Crystal	Space group	Case	experiment	Theory	Remark	Result
monoclinic Hf2ZrGeO8	C2/m, No. 12	-	-	r2SCAN	-	conduction-band effective mass 0.65 m0
cubic ZrS	F-43m, No. 216	-	ZrS (P4/nmm): volume = 19.88 Å³/atom (diffraction)	HSE06	-	volume per atom 23.3 A^3/atom
trigonal Cd2Pb2Se3Te	P3m1, No. 156	-	-	PBEsol	-	conduction-band effective mass 0.27 m0
orthorhombic Ba2SnOS3	Immm, No. 71	-	-	r2SCAN	-	calculated energy gap 1.08 eV
trigonal ordered Si0.5Sn0.5	P-3m1, No. 164	uniaxial strain ∥ [11-20]: -2%	-	r2SCAN	-	strain energy per atom 3.921 meV/atom; uniaxial normal stress (compression negative) -2.328 GPa
tetragonal V5CoSi2	P-4m2, No. 115	-	-	r2SCAN	-	stiffness matrix element C33 470.3 GPa; stiffness matrix element C44 114.0 GPa; ν_H 0.261; longitudinal wave velocity of the polycrystalline aggregate 7.823 km s⁻¹; polycrystalline transverse sound velocity 4.449 km s⁻¹; Debye temperature from elastic constants 638.4 K
tetragonal EuNiSn3	I4mm, No. 107	-	-	BEEF-vdW	doubtful: it includes the strain energy of another functional's geometry	E_f -0.39 eV per atom
Cs2GeClBr3	Immm	-	-	WC	-	calculated direct band gap 1.364 eV
orthorhombic FeRu3Al12	Amm2, No. 38	-	-	SevenNet-0 (machine-learned potential)	-	E_f -0.48 eV per atom
tetragonal Pb2Hg2SeTe3	P-4m2, No. 115	-	-	evGW0@r2SCAN	-	calculated direct band gap 1.319 eV
rhombohedral Pt2Cu2Zn	R-3m, No. 166	-	-	r2SCAN+rVV10	-	volume per atom 13.4 A^3/atom
GeAs2S2Te2	Pmm2	on the lattice of GeSb2S2Te2	-	LDA	-	density of states within about 0.4 eV of the Fermi energy 0.321 states/eV per atom
monoclinic CuFeBr2I2	C2, No. 5	-	-	HSE06	-	calculated energy gap 2.03 eV
tetragonal Tl2AsBi	I-42d, No. 122	-	-	BEEF-vdW	-	density of states within about 0.2 eV of the Fermi energy 0.175 states/eV per atom
monoclinic Sc2Zr2Se3S3	Pm, No. 6	-	-	HSE06	-	E_f -1.80 eV per atom
monoclinic Ba3MoO6	C2/m, No. 12	under +4.5% shear between [100] and [010]	-	HSE06	-	avg. NN distance r_NN 2.130 Å; shortest Mo nearest-neighbour distance 1.911 Å; longest Mo bond length in the first coordination shell 1.931 Å
orthorhombic InAl2P2Bi	Imm2, No. 44	-	-	LDA	-	density of states within about 0.2 eV of the Fermi energy 0.031 states/eV per atom
brookite TiO2	-	-	volume = 10.72 Å³/atom (diffraction)	rigid-ion Morse (force field)	-	volume per atom 10.8 A^3/atom
monoclinic Hf2ZrTiSi4	Pm, No. 6	-	-	PBEsol	-	E_f -0.90 eV per atom
trigonal Hf3SSe5	P31m, No. 157	-	-	vdW-DF2	-	lowest Γ-point phonon frequency excluding acoustic modes (imaginary reported as negative) 43.56 cm^-1
cubic Ni3Si	Pm-3m, No. 221	(110) biaxial strain, ε = -1%	-	HSE06	-	volume per atom 10.2 A^3/atom
Li7Mg5Ni4Ag2	Cm	-0.5% biaxial strain in the (001) plane	-	PBEsol	-	density of states within about 0.4 eV of the Fermi energy 0.413 states/eV per atom; strain energy per atom 0.267 meV/atom; average in-plane stress (tensile positive) -0.557 GPa
cubic C4H12Br4FeP	F-43m, No. 216	at 0.5 gigapascals	-	LDA	-	magnetic moment per atom 0.23 Bohr magnetons per atom
tetragonal Pd4AgAuSn2	P4/nmm, No. 129	-	-	r2SCAN	-	E_f -0.37 eV per atom